Computed values

Compound & Space group & Case & experiment & Theory & Remark & Result \\
\hline
Fe$_{4}$La$_{2}$AsPN$_{2}$ & Amm2, no. 38 & - & - & DFT (PBEsol) & doubtful: it relaxed to a cell whose proportions differ from the given one's by over 8% & electronic DOS in a window of about ±0.4 eV centered on the Fermi energy 0.758 states/eV per atom; VRH shear modulus G 93.47 GPa; modulus of elasticity (Hill average) 236.3 GPa; highest phonon frequency at q = 0 for the cell used in the calculation 804.8 cm-1; highest spin magnetic moment among all atomic sites 0.320 μ_B; excess enthalpy over a mechanical mixture of Cmcm LaFe$_{2}$PN and Cmcm LaFe$_{2}$AsN 1.877 meV/atom \\
Pt$_{2}$SnTaSe$_{8}$ & Pm, no. 6 & - & - & TM & - & electronic DOS in a window of about ±0.4 eV centered on the Fermi energy 0.261 states/eV per atom \\
Ga$_{4}$Ti$_{2}$Ca & I4/mmm, no. 139 & point defect $\mathrm{V_{Ti}}^{0}$, 28-atom cell & - & r2SCAN meta-GGA & - & electronic DOS in a window of about ±0.4 eV centered on the Fermi energy 0.722 states/eV per atom \\
ordered ZnSi$_{0.5}$Ge$_{0.5}$P$_{2}$ & Pm, no. 6 & - & - & DFT (PBEsol) & - & electronic DOS in a window of about ±0.4 eV centered on the Fermi energy 0.142 states/eV per atom \\
W$_{3}$TaS$_{7}$Te & P3m1, no. 156 & point defect $\mathrm{Cl_{S}}$ (site 3 of 7), 1 in 28 & - & r2SCAN meta-GGA & - & electronic DOS in a window of about ±0.4 eV centered on the Fermi energy 0.259 states/eV per atom \\
ordered NbW$_{0.5}$Mo$_{0.5}$Se$_{4}$ & P-6m2, no. 187 & - & - & HSE06+D3(BJ) & - & electronic DOS in a window of about ±0.4 eV centered on the Fermi energy 0.324 states/eV per atom \\
Cu2Sb-type manganese aluminum germanide & - & - & ordered moment 1.4 μB (powder, for Mn, neutron diffraction) & DFT (PBEsol) & - & electronic DOS in a window of about ±0.4 eV centered on the Fermi energy 0.560 states/eV per atom; spin polarization near E$_{F}$ -41.13 %; highest spin magnetic moment among all atomic sites 1.757 μ_B \\
SrCu3O4 & Cmmm & Sb substituting for Cu (site 1 of 2), 1 in 12 & - & DFT (PBEsol) & - & electronic DOS in a window of about ±0.4 eV centered on the Fermi energy 0.330 states/eV per atom; spin polarization near E$_{F}$ -1.56 %; total spin moment per cell 2.658 μ_B; highest spin magnetic moment among all atomic sites 0.333 μ_B \\
NbTiCAs & P-3m1, no. 164 & point defect $\mathrm{C_{Ti}}^{0}$, 32-atom cell & - & optB88-vdW & - & electronic DOS in a window of about ±0.4 eV centered on the Fermi energy 0.412 states/eV per atom \\
Sn$_{4}$PtRh$_{3}$Ca$_{2}$ & P-4m2, no. 115 & - & - & DFT (PBEsol) & - & electronic DOS in a window of about ±0.4 eV centered on the Fermi energy 0.549 states/eV per atom \\
Al$_{9}$Pd$_{2}$Ba & P6/mmm, no. 191 & point defect $\mathrm{V_{Al}}^{0}$ (2-fold site), 24-atom cell & - & r2SCAN meta-GGA & - & electronic DOS in a window of about ±0.4 eV centered on the Fermi energy 0.227 states/eV per atom \\
CuHf$_{5}$Sb$_{3}$ & P6$_{3}$/mcm, no. 193 & point defect $\mathrm{Bi_{Sb}}$, 1 in 12 & - & HISS & - & electronic DOS in a window of about ±0.4 eV centered on the Fermi energy 0.407 states/eV per atom \\
B2 cobalt monosilicide & - & - & - & DFT (PBEsol) & - & electronic DOS in a window of about ±0.4 eV centered on the Fermi energy 0.690 states/eV per atom; spin polarization near E$_{F}$ -36.47 %; highest spin magnetic moment among all atomic sites 0.502 μ_B \\
Al$_{5}$CoCr & P4/mmm, no. 123 & point defect $\mathrm{V_{Al}}^{0}$ (12-fold site), 28-atom cell & - & r2SCAN meta-GGA & - & electronic DOS in a window of about ±0.4 eV centered on the Fermi energy 0.428 states/eV per atom; spin polarization near E$_{F}$ 8.23 %; total spin moment per cell 13.22 μ_B; highest spin magnetic moment among all atomic sites 2.883 μ_B \\
Sc$_{10}$As$_{3}$Se$_{3}$ & P-62m, no. 189 & - & - & DFT-LDA & - & electronic DOS in a window of about ±0.4 eV centered on the Fermi energy 0.736 states/eV per atom \\
L21 GaFe$_{2}$Ti & - & point defect $\mathrm{V_{Ga}}^{0}$, 32-atom cell & - & r2SCAN meta-GGA & doubtful & electronic DOS in a window of about ±0.4 eV centered on the Fermi energy 0.671 states/eV per atom; spin polarization near E$_{F}$ -5.28 % \\